B1 MgO, under +4.5% shear between [001] and [110] by DFT (r2SCAN) → mean NN distance 2.102 Å, shortest Mg nearest-neighbour distance 2.102 Å, maximum first-shell Mg–neighbour separation r_max 2.103 Å
LiFePb2O6 in R3, no. 146 by hybrid DFT (HSE06) (remark: doubtful) → E_f -1.19 eV atom⁻¹
Li2H4O2BrI in Pmm2, no. 25 by DFT (LDA) (remark: without LO-TO splitting) → highest optical phonon frequency at Γ 3306 cm-1
L12 TiPd3, biaxial ε∥ = -1%, (001) plane by rVV10 → volume 15.3 Å3/atom [lab value: unstrained TiPd3 (Pm-3m): volume = 13.94 Å³/atom (diffraction)]
ScMoSnN in P-6m2, no. 187 by BEEF-vdW → calculated Eg 0.00 eV
4H-ZnS, under +4.5% shear between [1-100] and [11-20] by DFT (r2SCAN) → mean NN distance 2.326 Å, shortest Zn nearest-neighbour distance 2.326 Å, maximum first-shell Zn–neighbour separation r_max 2.343 Å
CsBeAs in C2/m, no. 12 by DFT (LDA) → calculated direct band gap 1.420 eV
RbCsAg3AuP2 in Cm, no. 8 by hybrid DFT (HSE06) → calculated Eg 1.48 eV
Y2In2Se in R-3m by PET-OMat-S (machine-learned potential) → minimum optical phonon frequency ω_min at the Γ point (imaginary modes negative) 101.9 cm-1
CrZrCN in R3m, no. 160 by hybrid DFT (HSE06) (remark: not the ground state) → D(E) averaged from about 0.2 eV below to about 0.2 eV above EF 0.108 states/eV per atom, spin polarization P close to the Fermi level 50.88 %, modulus of rigidity (Hill average) 181.0 GPa, VRH-averaged elastic modulus E 430.1 GPa, elastic stiffness coefficient c11 505.9 GPa, elastic stiffness coefficient c12 120.7 GPa
SnPbSi in P3m1, no. 156 by DFT (LDA) → D(E) averaged from about 0.2 eV below to about 0.2 eV above EF 0.102 states/eV per atom, modulus of rigidity (Hill average) 28.32 GPa, VRH-averaged elastic modulus E 71.59 GPa, elastic stiffness coefficient c11 92.85 GPa, elastic stiffness coefficient c12 32.58 GPa, elastic stiffness coefficient c13 26.27 GPa
B7P2As3Sb2 in R3m, no. 160 by TASK → calculated direct band gap 1.591 eV
Y2IrNiB2N2 in P-4m2, no. 115 by HISS → calculated Eg 0.00 eV
AgBiOSe in P4/nmm, -3% biaxial strain in the (110) plane by rMGGAC → calculated Eg 0.91 eV [lab value: unstrained AgBiOSe (P4/nmm): band gap = 0.96 eV (powder, optical characterization)]
Ca3SeC3 in Cmmm, no. 65, ε_[010] = +1.5%, uniaxial by hybrid DFT (HSE06) → minimum optical phonon frequency ω_min at the Γ point (imaginary modes negative) 56.50 cm-1
ZnCd4S2Se3 in R3m, +2% biaxial strain in the (0001) plane, other dimensions held by DFT (r2SCAN) → strain energy per atom 7.774 meV/atom, average in-plane normal stress (+ tensile, − compressive) 2.276 GPa